We ran r²SCAN on LuNi2H6 in P6/mmm and found that its volume is 7.2 Å³/atom.
We ran r²SCAN+U on tetragonal F<sub>6</sub>K<sub>2</sub>MnNa in #139 (remark: the magnetic order is undecided) and found that its magnetic moment is 0.40 μB/atom.
In experiments on Na2S (Fm-3m), the volume is 23.39 Å³/atom (diffraction). We ran r²SCAN on orthorhombic Na<sub>2</sub>S in #25 and found that its volume is 23.9 Å³/atom.
When tetragonal AsBaFZn in #129 is calculated with r²SCAN+rVV10, the density is 5.85 g/cm³, the energy above competing phases is -30 meV/atom and the cohesive energy is 4.11 eV/atom.
We ran r²SCAN on Ta3C2N in P63/mmc and found that its volume is 11.0 Å³/atom.
We ran r²SCAN+U on tetragonal CrO<sub>4</sub>Sn in #109 and found that its volume is 10.8 Å³/atom.
When orthorhombic CoNi<sub>2</sub>V in #63 is calculated with r²SCAN, the largest atomic moment is 1.36 μB, the magnetisation is 0.00 T and the size of the spin polarisation at Fermi level is 0.0 %.
We ran HSEsol on triclinic Cs<sub>2</sub>NaP<sub>7</sub> in #1 and found that its volume is 32.2 Å³/atom.